First-principles data

According to PBEsol+D3(BJ)+SOC, Ba<sub>2</sub>SrAg in #99 has a near-Fermi-level density of states (DOS, window half-width ≈ 0.2 eV) of 0.993 states/eV per atom and a Fermi-surface average of v<sub>F</sub> of 3.047 10⁵ m/s. According to r²SCAN, CrMoSi<sub>4</sub>C<sub>6</sub> in #156 has a lowest zone-center optical phonon frequency (negative if imaginary) of 86.18 cm-1. At the SCAN level, LiAgAl<sub>2</sub>Se<sub>4</sub> in #121 (remark: doubtful) shows a harmonic average of the effective mass of holes over crystal directions of 0.946 m_e. According to HSE06, CaCuAl<sub>6</sub> in #123 has a near-Fermi-level density of states (DOS, window half-width ≈ 0.2 eV) of 0.213 states/eV per atom. According to r²SCAN, Sr<sub>2</sub>IrPtIn<sub>4</sub> in #38 has a near-Fermi-level density of states (DOS, window half-width ≈ 0.2 eV) of 0.413 states/eV per atom. At the r²SCAN level, MnCoTe in F-43m (+3% uniaxial strain along [111], other dimensions held) shows a computed band gap of 0.00 eV. At the HSE06 level, Ba2LaRuO6 in R-3 (+2% uniaxial strain along [0001], other dimensions held) (remark: not the ground state) shows a largest single-site spin moment (m<sub>max</sub>) of 1.899 μ_B, a strain energy E<sub>s</sub> of 3.256 meV atom⁻¹ and a uniaxial stress σ (positive in tension) of 3.227 GPa. Experiment gives unstrained Ba2LaRuO6 (P-1) an ordered moment of 1.96 μB (powder, for Ru, neutron diffraction). At the rMS-RPBEl level, Ba<sub>2</sub>SiO<sub>4</sub> (dibarium silicate) in #139 shows a V/N of 14.4 Å³/atom. Measurements on Ba2SiO4 (Pnma) find a volume of 15.84 Å³/atom (diffraction). According to GGA-PBEsol, Zr<sub>3</sub>Se<sub>2</sub>S in #155 has an enthalpy of formation of -1.57 eV/atom. At the r²SCAN level, α-lithium iodate (under biaxial strain of +1.6% in the (0001) plane, other dimensions fixed) (remark: without LO-TO splitting) shows a highest phonon wavenumber at q = 0 (without LO–TO splitting) of 812 cm-1. In the lab, unstrained LiIO3 (P63) shows a highest zone-centre phonon of 848 cm⁻¹ (single crystal, E1 polar mode, Raman). According to GGA-PBEsol, AgN2SiTi4 in P-6m2 has a V/N of 12.6 Å³/atom. According to HSE06, NbVBr<sub>6</sub> in #139 has an enthalpy of formation of -1.06 eV/atom. According to GGA-PBEsol, Zr<sub>4</sub>PdAg in #123 has a V/N of 20.0 Å³/atom. At the r²SCAN level, D019 WCo3 in P63/mmc (-3% biaxial strain in the (0001) plane) shows an out-of-plane strain ε<sub>⊥</sub> for the (0001) orientation of 1.802 %. At the LAK level, Ta<sub>2</sub>VMo<sub>3</sub> in #123 shows a V/N of 16.6 Å³/atom. According to HSE06, MgZn<sub>5</sub>Te<sub>6</sub> in #156 (-0.8% (10-10) biaxial strain) has a computed band gap of 2.28 eV. According to GGA-PBEsol, Ba<sub>2</sub>NCl in #166 has an enthalpy of formation of -1.44 eV/atom. At the PET-OMat-S (machine-learned potential) level, Fe<sub>2</sub>As<sub>2</sub>O<sub>7</sub> in #12 (remark: doubtful: it relaxed to a cell whose proportions differ from the given one's by over 8%) shows a Voigt–Reuss–Hill shear modulus of 29.22 GPa, a Young's modulus (Voigt–Reuss–Hill average) of 80.23 GPa, a Poisson's ratio ν<sub>H</sub> in the Hill approximation of 0.373, a longitudinal wave speed c<sub>L</sub> in a polycrystal of 5.724 km/s, a transverse sound velocity v<sub>t</sub> of the polycrystalline aggregate of 2.576 km/s and a θ<sub>D</sub> from elastic constants of 369.7 K. According to LAK, Y3LuO6 in P3m1 has an average electron effective mass of 0.82 m_e. According to GGA-PBEsol, Sr<sub>2</sub>GeO<sub>4</sub> (strontium orthogermanate) in #139 has an average high-frequency dielectric constant of 4.101, a direction-averaged n(0) of 2.025 and a refractive index difference n<sub>e</sub> − n<sub>o</sub> of -0.005. According to SevenNet-0 (machine-learned potential), YAuInGa<sub>4</sub> in #123 has a V/N of 20.7 Å³/atom. At the MS-B86bl level, FeTaTeSe<sub>2</sub> in #6 (remark: not the ground state) shows a net magnetization of 0.56 Bohr magnetons per atom. At the LDA level, CaYPd<sub>4</sub>Zn<sub>2</sub> in #187 (remark: doubtful: it includes the strain energy of another functional's geometry) shows an enthalpy of formation of -0.69 eV/atom. At the r²SCAN level, Ba<sub>3</sub>SrO<sub>8</sub> in #44 shows a static relative permittivity of 7.6. According to PET-OMAD-S (machine-learned potential), MgCu<sub>2</sub>GeTe<sub>4</sub> in #121 has an enthalpy of formation of -0.22 eV/atom. At the r²SCAN level, Ag<sub>2</sub>CuPS<sub>4</sub> in #82 shows a harmonic average of the effective mass of holes over crystal directions of 0.899 m_e. At the r²SCAN level, TaAu in #129 ([100] axis strained uniaxially by +2.4%) shows a computed band gap of 0.00 eV. According to vdW-DF2, CaTc<sub>2</sub>O<sub>8</sub> in #164 (remark: doubtful) has a harmonic average of the effective mass of holes over crystal directions of 3.998 m_e. At the HSE06 level, Ga<sub>2</sub>Sc<sub>2</sub>BN<sub>5</sub> in #44 shows a lowest zone-center optical phonon frequency (negative if imaginary) of -411.0 cm-1. According to r²SCAN, CdPbF<sub>6</sub> in #148 (under biaxial strain of +3% in the (0001) plane, other dimensions fixed) has a ⟨d<sub>NN</sub>⟩ of 2.097 Å, a shortest F–neighbor distance in the first coordination shell of 2.079 Å and a d<sub>max</sub> from F to its first coordination shell of 2.226 Å. At the PET-OMat-S (machine-learned potential) level, Ga<sub>3</sub>AlN<sub>4</sub> in #160 ([11-20] axis strained uniaxially by -0.8%) shows a V/N of 11.4 Å³/atom. At the DD-r²SCANH level, CdHgZn<sub>2</sub>Se<sub>4</sub> in #156 shows a computed smallest valence-to-conduction band gap at the same k-point of 1.306 eV.